Computed values

tetragonal BaCl$_{4}$Pb [#123] by HSE -> calculated electronic band gap 4.3 eV
monoclinic Al$_{4}$As$_{3}$CdSbSe [#6] by HSE -> calculated electronic band gap 1.6 eV
triclinic C$_{18}$H$_{8}$B$_{2}$N$_{4}$O$_{4}$ [#2], pressurized to 1 GPa by HSEsol -> calculated electronic band gap 1.0 eV
rhombohedral C$_{5}$N$_{4}$ [#161], pressurized to 2 GPa by GLLB-SC -> calculated electronic band gap 8.4 eV
monoclinic scandium pyrogermanate [#12], pressurized to 9 GPa by evGW0@r2SCAN -> calculated electronic band gap 7.4 eV
beta-tin selenide [#63], (001)-plane biaxial strain: +3% by rVV10 -> calculated electronic band gap 0.3 eV; vs observed: unstrained SnSe (phase not stated): band gap = 0.9 eV (indirect, bulk)
monoclinic As$_{2}$BaSb [#12], strained +6.75% in shear between [010] and [100] by r²SCAN -> calculated electronic band gap 0.0 eV
β-dichromium nitride [#162], pressurized to 12 GPa by LAK -> calculated electronic band gap 0.0 eV; vs observed: Cr2N (P-31m) at ambient pressure: band gap = 0 eV (metallic, no gap)
trigonal MgPb$_{3}$S$_{6}$Sn$_{2}$ [#156] by HSE -> calculated electronic band gap 0.3 eV
rhombohedral Ba$_{4}$CaTe$_{5}$ [#166], (0001)-plane biaxial strain: -1.5% by HSE -> calculated electronic band gap 2.2 eV
orthorhombic CGeSn$_{6}$ [#38] by HSE -> calculated electronic band gap 0.0 eV
CdSb2 [Pa-3] by HSEsol -> calculated electronic band gap 0.0 eV
ZnS [P63/mmc] by MS2 -> calculated electronic band gap 0.7 eV; vs observed: ZnS (phase not stated): band gap = 3.54 eV (300 K, direct)
hexagonal FeSbSc [#186], nonmagnetic calculation by SOGGA -> calculated electronic band gap 0.0 eV
orthorhombic Ba$_{7}$C$_{2}$Y$_{3}$ [#65], lattice fixed to that of Ba$_{7}$Y$_{3}$O$_{2}$ by HSE -> calculated electronic band gap 0.0 eV
L12 Fe3Pt [Pm-3m], spins up-up-down by WC -> calculated electronic band gap 0.0 eV
triclinic CuO$_{6}$TaV [#2], P$\bar{1}$-type order, 67% pairs of dissimilar atoms by HSE (remark: not the ground state) -> calculated electronic band gap 3.0 eV
rhombohedral Ga$_{2}$GeTe$_{4}$ [#166] by optB88-vdW -> calculated electronic band gap 0.0 eV
orthorhombic BrCs$_{2}$F$_{3}$Pd [#38], (001)-plane biaxial strain: -2.25% by HSE12s -> calculated electronic band gap 3.7 eV
trigonal AlB$_{2}$InP$_{4}$ [#156] by TASK -> calculated electronic band gap 0.4 eV
tetragonal N$_{2}$TaTi$_{2}$V [#99], biaxially strained by -1.5% in the (100) plane, cell otherwise fixed by r²SCAN -> calculated electronic band gap 0.0 eV
paraelectric lithium tantalate by r2SCANh -> calculated electronic band gap 4.6 eV; vs observed: LiTaO3 (R3c): band gap = 4.7 eV
stannite copper cadmium germanium selenide, [110] axis strained by +2.4%, remaining dimensions unchanged by SOGGA -> calculated electronic band gap 0.0 eV; vs observed: unstrained Cu2CdGeSe4 (I-42m): band gap = 1.14 eV (powder, external quantum efficiency edge)
rhombohedral Ba$_{2}$BiBr [#166], lattice fixed to that of Ba$_{2}$BiI by DD-RSH-CAM -> calculated electronic band gap 1.8 eV